First-principles data

Crystal & Space group & System & Theory & Remark & Result & experimental value \\
\hline
trigonal lanthanum aluminum silicide LaAl$_4$Si$_3$ & #147 & - & r²SCAN & - & volume 21.6 Å^3/atom & - \\
orthorhombic zinc manganese sulfide ZnMn$_3$S$_4$ & #31 & - & HSE06 & - & calculated band-gap energy 3.50 eV & - \\
orthorhombic manganese vanadium telluride Mn$_2$VTe$_5$ & #61 & - & r2SCAN+rVV10 & the magnetic order is undecided & maximum atomic magnetic moment μ$_{max}$ 4.39 μB; magnetization 0.00 T; E(lowest non-FM order) − E(FM) -75 meV per magnetic atom & - \\
monoclinic zinc cobalt hafnium oxide ZnCo$_2$HfO$_6$ & #4 & - & r2SCAN+U & - & calculated band-gap energy 2.49 eV & - \\
tetragonal KCuCl$_3$ (potassium trichloridocuprate(II)) & #135 & - & HSE06 & - & average altermagnetic spin splitting (HSE06) 0.011 eV & - \\
trigonal CrPoI & #164 & - & r2SCAN+rVV10 & - & maximum atomic magnetic moment μ$_{max}$ 3.42 μB; magnetization 0.00 T; E(lowest non-FM order) − E(FM) -17 meV per magnetic atom & - \\
triclinic GeMoO$_4$ & #2 & - & r²SCAN & - & calculated band-gap energy 0.20 eV & - \\
orthorhombic YGa$_4$ intermetallic & #62 & no spin & r²SCAN & - & calculated band-gap energy 0.00 eV & - \\
orthorhombic copper nickel oxide CuNiO$_2$ & #63 & - & UppASD on a fit to orders in HSE06 & - & Néel temperature used in the spin-dynamics simulation 479 K; frequency at the top of the magnon spectrum at 300 K 43.3 THz; linewidth of the highest spin-wave mode at T = 300 K 5.1 THz & - \\
Au2RuO5 & Pmma & - & r²SCAN & - & magnetic moment per atom 0.00 Bohr magnetons per atom & - \\
monoclinic Fe1 Te2 Tl1 & No. 15 & - & r2SCAN+rVV10 & - & maximum atomic magnetic moment μ$_{max}$ 3.43 μB; magnetization 0.00 T; E(lowest non-FM order) − E(FM) -309 meV per magnetic atom & - \\
HP-Bi2O3 & P31c & - & optB86b-vdW & - & formation energy -1.30 eV/atom & Bi2O3 (P21/c): formation enthalpy = -564 kJ/mol \\
monoclinic iron gallium vanadium oxide Fe$_3$GaVO$_8$ & #8 & - & r2SCAN+U & - & bulk modulus K 165 GPa & - \\
rhombohedral Ge$_2$Sb$_4$Se$_3$ & #166 & - & r2SCAN+rVV10 & - & shear modulus 22 GPa; E-modulus 55 GPa & - \\
tetragonal Mo$_2$SiO$_6$ & #136 & - & r²SCAN & - & calculated band-gap energy 0.00 eV & - \\
tetragonal TaRhZn intermetallic & #129 & - & r²SCAN & - & formation energy -0.47 eV/atom & - \\
hexagonal lutetium copper manganese oxide Lu$_2$CuMnO$_5$ & #187 & - & r2SCAN+U & - & magnetic moment per atom 0.00 Bohr magnetons per atom & - \\
cubic lanthanum rhodium selenide LaRhSe & #198 & - & HSE06 & - & calculated band-gap energy 0.61 eV & - \\
trigonal Zn$_6$In$_3$GaAl$_2$S$_{15}$ & #157 & - & optB86b-vdW & - & magnetic moment per atom 0.00 Bohr magnetons per atom & - \\
BeMoO4 & I-4 & - & HSE06 & - & calculated minimum direct band gap 5.69 eV & - \\
trigonal MgB$_{12}$H$_9$ & #164 & - & r²SCAN & - & formation energy -0.27 eV/atom & - \\
tetragonal thorium cobalt carbide Th$_2$CoC$_2$ & #139 & - & r2SCAN+rVV10 & - & volume 17.4 Å^3/atom & - \\
monoclinic tin germanide SnGe$_2$ & #12 & - & r²SCAN & - & formation energy 0.04 eV/atom & - \\
tetragonal magnesium beryllium hydride MgBeH$_4$ & #88 & - & r²SCAN & - & volume 7.5 Å^3/atom & - \\
cubic NaNbF$_6$ (sodium hexafluoroniobate(V)) & #225 & - & AFQMC on the volume (with the RPA's size correction) & - & AFQMC equilibrium volume 18.01 Å^3/atom; volume correction ΔV/V from AFQMC -1.1 % & - \\
rhombohedral strontium chromium technetium oxide Sr$_2$CrTcO$_6$ & #148 & - & r2SCAN+U & - & bulk modulus K 183 GPa & - \\
tetragonal Li$_2$Ba$_2$Mn$_6$P$_4$OSe$_2$ & #139 & - & r²SCAN & - & largest altermagnetic band splitting 0.65 eV; avg. altermagnetic splitting ΔE$_{avg}$ 0.129 eV; energy of the lowest non-altermagnetic order relative to the lowest altermagnetic order 0.1 meV per magnetic atom & - \\
tetragonal BaMnNi$_2$AlAs$_2$ & #139 & - & r²SCAN & - & formation energy -0.79 eV/atom & - \\
TiTeF8 & Pnma & - & r2SCAN+rVV10 & - & formation energy -2.95 eV/atom & - \\
trigonal barium magnesium antimonide BaMg$_2$Sb$_2$ & #164 & - & SCAN & - & calculated minimum direct band gap 1.90 eV & - \\
Mn9Si7N16 & P-4 & - & r²SCAN & - & theoretical density 4.47 g/cm³; formation energy ΔE$_{cp}$ relative to the most competing phases 30 meV/atom; atomisation energy per atom 5.28 eV/atom; DOS(E$_F$) 0.04 per eV per atom & - \\
tetragonal SiS2 & I-42d & - & r²SCAN & - & volume 22.3 Å^3/atom & volume = 21.34 Å³/atom (diffraction) \\